First-principles data

compound & symmetry & case & theory & cell volume per atom [Å^3/atom] & lab value \\
\hline
NiHf$_6$Ge$_2$ & P$\bar{6}$2m & uniaxially strained by +0.5% along [0001] & PET-OMAD-S (machine-learned potential) & 18.6 & - \\
LuOsSi3 & I4mm & - & DFT-r2SCAN & 16.8 & - \\
ZrV2C2 & Immm & - & PET-MAD-S 1.6 (machine-learned potential) & 12.5 & - \\
Ca$_2$HFCl$_2$ & P$\bar{4}$m2 & - & DFT-r2SCAN & 16.9 & - \\
ZrGe2 & Cmcm & - & DFT (LDA) & 17.6 & volume = 17.78 Å³/atom (diffraction) \\
8H-carborundum & P6$_3$mc & - & PET-OMat-S (machine-learned potential) & 10.5 & volume = 10.34 Å³/atom (8-layer polytype, diffraction) \\
AgInSTe & Cc & - & sX-LDA & 28.3 & - \\
Ag$_2$HgSiS$_4$ & I$\bar{4}$2m & - & PET-OMAD-S (machine-learned potential) & 21.7 & - \\
In2Ga2AsSb3 & Pmm2 & - & DFT-r2SCAN & 30.3 & - \\
Zr$_3$Y & P6$_3$/mmc & - & DFT-HSE06 & 25.4 & - \\
IrCoGe$_2$ & Pmn2$_1$ & uniaxially strained by +1% along [010] & PET-MAD-S 1.6 (machine-learned potential) & 14.5 & - \\
CuPtW & I4mm & - & vdW-DF3-opt1 & 14.0 & - \\
Zr$_3$MgN & Pmmm & P = 8 GPa & DFT-r2SCAN & 17.9 & - \\
C38-type manganese aluminum germanide & - & +2% equibiaxial strain in (110) & DFT-r2SCAN & 15.3 & unstrained MnAlGe (P4/nmm): volume = 15.15 Å³/atom (diffraction) \\
Nb$_2$Hf$_2$CN$_3$ & P4mm & - & DFT-PBEsol & 11.1 & - \\
Cu2Ga2Se3S & C2 & - & MS1 & 21.1 & - \\